1. TaSiC2 (Pmn21): SG4 near-Fermi-level density of states (DOS, window half-width ≈ 0.2 eV) 0.366 states/eV per atom
2. ε-Hf₃N₂: PBEsol near-Fermi-level density of states (DOS, window half-width ≈ 0.2 eV) 0.344 states/eV per atom, ħω_p (directional average) 3.203 eV, in-plane Drude plasma frequency 2.849 eV, ω_p ∥ c 3.813 eV, direction-averaged ρλ 21.51 10⁻¹⁶ Ω m², ab-plane ρ × λ 24.96 10⁻¹⁶ Ω m²
3. InZnPtTi (F-43m, #216), on the lattice of TiNiZnIn: HSE06 near-Fermi-level density of states (DOS, window half-width ≈ 0.2 eV) 0.359 states/eV per atom, ⟨v_F⟩ 5.079 10⁵ m/s
4. CuNiAs (P4/nmm, #129), on the lattice of NiZnAs: PBEsol near-Fermi-level density of states (DOS, window half-width ≈ 0.2 eV) 0.718 states/eV per atom, ħω_p (directional average) 5.339 eV, in-plane Drude plasma frequency 5.510 eV, ω_p ∥ c 4.978 eV, direction-averaged ρλ 8.686 10⁻¹⁶ Ω m², ab-plane ρ × λ 8.346 10⁻¹⁶ Ω m²
5. AlGa₂ZnBa (I-4m2, #119), +2% uniaxial strain along [001]: MS-PBEl near-Fermi-level density of states (DOS, window half-width ≈ 0.2 eV) 0.329 states/eV per atom
6. Si₂CGe (P6₃mc, #186), -0.75% biaxial strain in the (0001) plane: PBEsol near-Fermi-level density of states (DOS, window half-width ≈ 0.2 eV) 0.227 states/eV per atom, energy relative to the unstrained structure 1.150 meV/atom, average in-plane normal stress (+ tensile, − compressive) -1.478 GPa
7. Al₄Rh (R-3m, #166): r2SCAN near-Fermi-level density of states (DOS, window half-width ≈ 0.2 eV) 0.470 states/eV per atom
8. Al₃NiPtPdZr₃ (P-6, #174): HSEsol+SOC near-Fermi-level density of states (DOS, window half-width ≈ 0.2 eV) 0.229 states/eV per atom
9. Se (C2/m), at 4 GPa: rVV10 near-Fermi-level density of states (DOS, window half-width ≈ 0.2 eV) 0.397 states/eV per atom
10. Pt₄BP (P4/mmm, #123): mBEEF near-Fermi-level density of states (DOS, window half-width ≈ 0.2 eV) 0.279 states/eV per atom
11. RhVTaTi (F-43m, #216): rSCAN near-Fermi-level density of states (DOS, window half-width ≈ 0.2 eV) 1.018 states/eV per atom, ⟨v_F⟩ 2.705 10⁵ m/s
12. LiAu₃Y₄ (P4/mmm, #123): r2SCAN+SOC near-Fermi-level density of states (DOS, window half-width ≈ 0.2 eV) 0.555 states/eV per atom
13. RuMoZr (I4mm, #107): r2SCAN near-Fermi-level density of states (DOS, window half-width ≈ 0.2 eV) 0.855 states/eV per atom, ⟨v_F⟩ 3.489 10⁵ m/s, ħω_p (directional average) 4.559 eV, in-plane Drude plasma frequency 4.960 eV, ω_p ∥ c 3.624 eV, direction-averaged ρλ 11.89 10⁻¹⁶ Ω m²
14. Nb: PBEsol near-Fermi-level density of states (DOS, window half-width ≈ 0.2 eV) 1.509 states/eV per atom, ⟨v_F⟩ 5.678 10⁵ m/s, ħω_p (directional average) 9.408 eV, direction-averaged ρλ 3.850 10⁻¹⁶ Ω m²; vs experiment: plasma energy = 7.21 eV (from infrared Drude fit, optical), product of resistivity and mean free path = 3.72 10⁻¹⁶ Ω m² (the material constant of Mayadas et al.)
15. InAgPtSc (F-43m, #216): WC near-Fermi-level density of states (DOS, window half-width ≈ 0.2 eV) 0.516 states/eV per atom, ⟨v_F⟩ 5.717 10⁵ m/s
16. SnK₂STe₂ (P3m1, #156): r2SCAN near-Fermi-level density of states (DOS, window half-width ≈ 0.2 eV) 0.703 states/eV per atom, single-crystal elastic constant C11 28.09 GPa, single-crystal elastic constant C12 31.23 GPa, single-crystal elastic constant C13 17.41 GPa, single-crystal elastic constant C33 53.80 GPa, single-crystal elastic constant C44 16.99 GPa
17. MoTa₄C₄ (I4/m, #87): PBEsol near-Fermi-level density of states (DOS, window half-width ≈ 0.2 eV) 0.240 states/eV per atom, Hill-averaged shear modulus G_H 201.4 GPa, Hill Young's modulus E_H 493.6 GPa, single-crystal elastic constant C11 602.5 GPa, single-crystal elastic constant C12 171.9 GPa, single-crystal elastic constant C13 105.9 GPa
18. ZnNiLa (P4/nmm, #129): vdW-DF3-opt2 near-Fermi-level density of states (DOS, window half-width ≈ 0.2 eV) 0.720 states/eV per atom
19. SnIn₂Au₂Sb (R3m, #160): BEEF-vdW near-Fermi-level density of states (DOS, window half-width ≈ 0.2 eV) 0.353 states/eV per atom
20. Co₂RhTi (I4/mmm, #139), at 4.5 GPa: HISS near-Fermi-level density of states (DOS, window half-width ≈ 0.2 eV) 0.680 states/eV per atom, ⟨v_F⟩ 3.507 10⁵ m/s
21. PdTa₂Si₂ (Immm, #71): r2SCAN+SOC near-Fermi-level density of states (DOS, window half-width ≈ 0.2 eV) 0.237 states/eV per atom
22. MnFe2Ni (I4/mmm), +2% biaxial strain in the (001) plane: PBEsol+SOC (remark: doubtful) near-Fermi-level density of states (DOS, window half-width ≈ 0.2 eV) 1.046 states/eV per atom, largest local spin magnetic moment μ_spin 2.306 μB, highest atom-resolved orbital moment m_L in absolute value 0.051 μB
23. AgPdZn₃ (C2/c, #15), on the lattice of Ni3PdAg: LDA near-Fermi-level density of states (DOS, window half-width ≈ 0.2 eV) 0.269 states/eV per atom
24. AuLiBa₂As₂ (P-6m2, #187): r2SCAN near-Fermi-level density of states (DOS, window half-width ≈ 0.2 eV) 0.025 states/eV per atom
25. Al₂La₂Sc (Cmmm, #65): mBEEF (remark: doubtful: it relaxed to a cell whose proportions differ from the given one's by over 8%) near-Fermi-level density of states (DOS, window half-width ≈ 0.2 eV) 0.976 states/eV per atom
26. NbCoNiAl (F-43m), +2% uniaxial strain along [111], other dimensions held: PBEsol near-Fermi-level density of states (DOS, window half-width ≈ 0.2 eV) 1.016 states/eV per atom, ⟨v_F⟩ 2.088 10⁵ m/s, spin polarization around the Fermi energy -19.78 %, largest local spin magnetic moment μ_spin 0.469 μB, energy relative to the unstrained structure 4.871 meV/atom, stress along the uniaxial loading direction (positive for tension) 5.396 GPa
27. InVO₂ (R-3m, #166): vdW-DF-C09 near-Fermi-level density of states (DOS, window half-width ≈ 0.2 eV) 0.789 states/eV per atom, ⟨v_F⟩ 2.160 10⁵ m/s, spin polarization around the Fermi energy 82.98 %, largest local spin magnetic moment μ_spin 1.517 μB
28. Sr3InO (Pm-3m): r2SCAN near-Fermi-level density of states (DOS, window half-width ≈ 0.2 eV) 0.830 states/eV per atom, ħω_p (directional average) 3.087 eV, direction-averaged ρλ 21.86 10⁻¹⁶ Ω m²
29. W₂V (C2/m, #12): MS-B86bl near-Fermi-level density of states (DOS, window half-width ≈ 0.2 eV) 0.510 states/eV per atom
30. ZnCuHf (P-6m2, #187): LDA near-Fermi-level density of states (DOS, window half-width ≈ 0.2 eV) 0.593 states/eV per atom, ⟨v_F⟩ 4.919 10⁵ m/s
31. ZrS (P4/nmm), +1.6% biaxial strain in the (110) plane: rev-vdW-DF2 near-Fermi-level density of states (DOS, window half-width ≈ 0.2 eV) 0.709 states/eV per atom, energy relative to the unstrained structure 8.926 meV/atom, average in-plane normal stress (+ tensile, − compressive) 4.631 GPa
32. Ti3S (R-3c): r2SCAN near-Fermi-level density of states (DOS, window half-width ≈ 0.2 eV) 0.925 states/eV per atom